formula; symmetry; case; method; remark; result; experimental value
orthorhombic CaMn₂O₅; No. 59; +3% uniaxial strain along [001], other dimensions held; AM05; -; net moment 0.00 μB/atom; -
trigonal Hf₂SnS₅Se; No. 156; -; PET-OMat-S+D3(BJ) (machine-learned potential); -; volume 22.3 Å³/atom; -
orthorhombic YAu₄Ga; No. 65; on the lattice of YCu4Ga; PET-OMat-S (machine-learned potential); -; bulk modulus 379 GPa; -
tetragonal AgCu; No. 123; +2% uniaxial strain along [100], other dimensions held; AM05; doubtful; mean Fermi velocity 11.65 10⁵ m/s; -
monoclinic Cu₂AgSn₆; No. 12; -; r2SCAN; -; "density 7.683 g/cm³; mean distance to the nearest neighbour 2.760 Å; lattice constant a 12.90 Å; lattice constant b 4.229 Å; lattice constant c 9.271 Å; β of the conventional cell 126.0 °"; -
tetragonal MnCu₂Sn; No. 139; -; PBEsol; not the ground state; energy of formation 0.10 eV/atom; -
C12H4Cl4S4; P21/c; at 1 GPa; rVV10; doubtful; mean electron mass 5.34 m_e; -
D019 MoIr₃; -; -; PBEsol+DMFT; -; "largest lasting moment of a d shell in the paramagnet 0.077 μB; largest instantaneous moment of a d shell 1.759 μB; mass enhancement of the quasiparticles 1.033"; -
MgPb3Se4; P-43m; -; r2SCAN; -; volume 36.1 Å³/atom; -
brookite TiO2; Pbca; +0.75% biaxial strain in the (001) plane; Buckingham (force field); -; volume 10.7 Å³/atom; unstrained TiO2 (Pbca): volume = 10.72 Å³/atom (diffraction)
orthorhombic MnAl₂Ge; No. 63; -1.5% biaxial strain in the (010) plane; SCAN+rVV10; -; "density of states within about 0.2 eV of the Fermi level 0.216 states/eV per atom; spin polarisation near the Fermi level 39.76 %; largest spin moment on one atom 1.097 μB"; -
rhombohedral LaYSbBi; No. 160; -; PET-OMAD-S (machine-learned potential); -; bulk modulus 52 GPa; -
Bi2O2Se; I4/mmm; -0.75% uniaxial strain along [100]; HSE06; -; computed band gap 1.12 eV; -
Ti3Pb5; Pmmm; -; LDA; -; density of states within about 0.2 eV of the Fermi level 0.695 states/eV per atom; -
rhombohedral SrSc₂FeO₆; No. 148; -; r2SCAN; -; largest spin moment on one atom 1.876 μB; -
monoclinic NaBi₂NbSe₆; No. 12; -; r2SCANh; doubtful; computed band gap 0.73 eV; -